Computed values

Compound & Space group & System & Theory & Remark & Result & lab value \\
\hline
C5 N1 Nb6 & P-31m & under biaxial strain of -1.5% in the (0001) plane & DFT-r2SCAN & - & density of electronic states g(E) within roughly 0.4 eV on either side of the Fermi level 0.417 states/eV per atom; ΔE vs. the undeformed cell 10.64 meV per atom; mean in-plane stress σ_∥ (positive = tensile) -9.716 GPa & - \\
C9H3BCl4F2N2 & P-1 & at 3 GPa & HISS & - & conduction-band effective mass 1.95 mₑ & - \\
tetragonal W₅Si₃ & - & 6 GPa & DFT-r2SCAN & - & density of electronic states g(E) within roughly 0.4 eV on either side of the Fermi level 0.515 states/eV per atom & - \\
cerium copper silicide CeCu₂Si₂ & I4/mmm & - & r2SCAN-L & doubtful: it includes the strain energy of another functional's geometry & E_form -0.54 eV atom⁻¹ & - \\
C₁₀H₈Br₂Fe & P2₁ & 4 GPa & HSE12s & - & calculated direct band gap 5.525 eV & - \\
Pb2CdBr6 & P-31m & -1.5% uniaxial strain along [11-20] & rev-vdW-DF2 & - & ΔE vs. the undeformed cell 0.642 meV per atom; applied uniaxial stress (σ > 0 for tension) -0.361 GPa & - \\
zirconium tantalum vanadium germanide Zr₂TaVGe₂ & Immm & - & optB88-vdW & - & density of electronic states g(E) within roughly 0.2 eV on either side of the Fermi level 0.545 states/eV per atom & - \\
Sn4SSeTe2 & Cmmm & - & DFT-PBEsol & - & volume per atom 28.1 Å3/atom & - \\
tin yttrium sulfide SnY₄S₇ & P-3m1 & - & r2SCAN+rVV10 & - & mass per unit volume 3.831 g/cm³; average nearest-neighbor distance 2.715 angstrom; unit cell dimension a 4.018 angstrom; cell length c 21.66 angstrom; average distance from the Y site to its 6 nearest neighbors 2.772 angstrom & - \\
neptunium palladium germanide NpPd₂Ge₂ & I4/mmm & - & DFT-r2SCAN & - & density of electronic states g(E) within roughly 0.2 eV on either side of the Fermi level 0.701 states/eV per atom; spin polarization near the Fermi level 9.15 %; largest local spin magnetic moment μ_spin 3.898 Bohr magnetons & - \\
indium nickel fluoride InNiF₃ & Pm-3m & - & v2-sregTM & - & largest local spin magnetic moment μ_spin 1.681 Bohr magnetons & - \\
intermetallic LaLiIn & P6₃/mmc & - & PET-MAD-S 1.6 (machine-learned potential) & - & Hill-averaged shear modulus G_H 20.01 GPa; modulus of elasticity (Hill average) 51.44 GPa; isotropic Poisson ratio (VRH) 0.286; polycrystalline longitudinal sound velocity 3.480 km/s; polycrystalline transverse sound velocity 1.906 km/s; Θ_D (elastic) 213.0 K & - \\
intermetallic HfAuZn₄ & P6/mmm & -1.6% uniaxial deformation along [0001] & OFR2 & - & density of electronic states g(E) within roughly 0.2 eV on either side of the Fermi level 0.343 states/eV per atom & - \\
intermetallic NiFe & Pm-3m & - & WC & doubtful: it includes the strain energy of another functional's geometry & energy per atom referenced to the P42/mmc structure 145.5 meV per atom & - \\
BaLaFeTiO6 & I-4 & - & MACE-MPA-0 (machine-learned potential) & not the ground state & volume per atom 12.9 Å3/atom & - \\
CaCu5-type YCo₅ & - & - & PET-OMat-S (machine-learned potential) & - & volume per atom 13.7 Å3/atom & volume = 13.88 Å³/atom (diffraction) \\